Simulation summary

With EAM (force field), we obtain for Fe4Pt (I4/mmm) a volume per atom of 11.7 Å³/atom. Experiment gives Cd2As2O7 (C2/m) a volume of 13.55 Å³/atom (293 K, diffraction). With MACE-MPA-0 (machine-learned potential), we obtain for Cd2As2O7 (Fd-3m) a volume per atom of 11.2 Å³/atom.